DFT results

* C2 Si2 Sn1 Ta1 (P3m1, no. 156): DFT (LDA) calculated energy gap 0.0 eV
* calcium difluoride (P4₂/mnm, no. 136), under an applied pressure of 2.5 GPa: B3LYP calculated energy gap 9.3 eV; vs expt.: CaF2 (Fm-3m) at ambient pressure: band gap 12.0 eV
* wurtzite tin monocarbide (P6₃mc, no. 186), (0001) in-plane biaxial strain of +1.5%, no out-of-plane cell relaxation: GW (G0W0@PBE) calculated energy gap 1.1 eV
* Na3CuI4 (R-3m), at 2 GPa: PBEsol+U calculated energy gap 2.8 eV
* Al1 Ga1 Sb2 (Cm, no. 8), uniaxial [010] strain of -1.5%: HSE06@PBE calculated energy gap 1.2 eV
* MoAsF (R3m), +1.5% uniaxial strain along [1-100]: DFT-HSE06 calculated energy gap 1.8 eV
* MgZnGa4O8 (F-43m): HSE06@PBE calculated energy gap 4.6 eV; vs expt.: MgZnGa4O8 (alloy, Fd-3m): band gap 4.75 eV (optical absorption)
* Mo1 Te4 W1 (P-3m1, no. 164): r2SCAN+rVV10 calculated energy gap 0.8 eV
* LaAsTe (Pnma): HSE06@PBE calculated energy gap 0.4 eV
* silicon(IV) oxide (Cmcm, no. 63): AM05 calculated energy gap 6.2 eV; vs expt.: SiO2 (hexagonal, P3121): band gap 8.9 eV (direct)
* Cu1 I2 P2 Ru2 (F-43m, no. 216), uniaxial [111] strain of +1%: rSCAN calculated energy gap 0.0 eV
* O8 Ti1 V1 W2 (Pmmm, no. 47), biaxial ε∥ = -1.5%, (001) plane: SCAN (remark: doubtful) calculated energy gap 0.0 eV